Calculations on Cs2NaFeCl6 double perovskite with PBE yield a volume per atom of 29.2 Å^3/atom. Experimentally, it has a volume of 27.64 Å³/atom (300 K, diffraction).